DFT results

WMoS₄ [P6̄m2], biaxially strained by +1% in the (0001) plane | GFN1-xTB (tight binding) (remark: doubtful: it relaxed to a cell whose proportions differ from the given one's by over 8%) | calculated minimum vertical band gap: 1.012 eV [experiment: unstrained WMoS4 (alloy, P63/mmc): smallest direct gap 1.92 eV (80 K, reflectance)]
In₄TeSe₂S [P3m1] | r²SCAN+D3(BJ) | directionally averaged hole effective mass (harmonic mean): 0.277 mₑ